DFT results

crystal; space group; system; functional; remark; result; measured
C12H18Cd2Cl4N6Te2; P-1; -; rVV10; -; calculated minimum direct band gap 1.748 eV; -
F2ILa; #166; biaxial ε∥ = -3%, (0001) plane; r²SCAN+D3(BJ); -; "strain-induced change in total energy 24.31 meV per atom; avg. in-plane stress (+ = tension) -6.001 GPa"; -
Ca8Pd; #225; -; LDA; -; volume 35.0 Å^3/atom; -
CLu3P; #63; -; PET-OMAD-S (machine-learned potential); without LO-TO splitting; highest-frequency Γ mode without LO–TO splitting 466 1/cm; -
Mn3Si2Te6; #163; -; PBEsol; not the ground state; "lattice constant a 6.908 Å; c lattice constant 13.45 Å; density 5.894 g/cc; average distance from each atom to its closest neighbor 2.570 Å; minimum distance from Mn to its nearest neighbors 2.789 Å; maximum distance from Mn to its first-shell neighbors 2.849 Å"; a = 7.02 Å (hexagonal)
Al3Co3Ni2Ti2; #99; uniaxially strained by +4.5% along [100]; MS0; -; calculated bandgap 0.00 eV; -
PtSbSr; #194; -; PBEsol; -; incompressibility 68 GPa; -
O8Sr3V2; #5; -; DD-r²SCANH; -; calculated minimum direct band gap 6.537 eV; O8Sr3V2 (R-3m): band gap 3.45 eV (powder, 295 K, UV-visible diffuse reflectance)
Cd2MgS3; #156; -; PBEsol+D3; -; electron effective mass 0.17 m_e; -
CuGe4La2Ni; #38; -; SevenNet-0 (machine-learned potential); without LO-TO splitting; highest-frequency Γ mode without LO–TO splitting 238 1/cm; -
LaAsO4; I41/amd; -; PBEsol; -; incompressibility 117 GPa; -
Al3AsN2; #155; -; TASK; -; electron effective mass 0.75 m_e; -
IrPd5Si3; I-4m2; -; BEEF-vdW; -; calculated bandgap 0.00 eV; -
CNNb2Ti2; #156; -; MACE-MPA-0 (machine-learned potential); -; E_f -0.85 eV atom⁻¹; -
RaCrS2; P4/nmm; spins alternating (110) planes; v2-sregTM; -; total magnetic moment per atom 0.00 Bohr magnetons per atom; -
YCoGe; P63/mmc; on the lattice of UCoGe; HSE06; -; "electronic density of states near the Fermi level (within about 0.2 eV) 0.331 states/eV per atom; spin polarisation near the Fermi level -25.53 %; max. atomic spin moment ms 1.267 μB"; -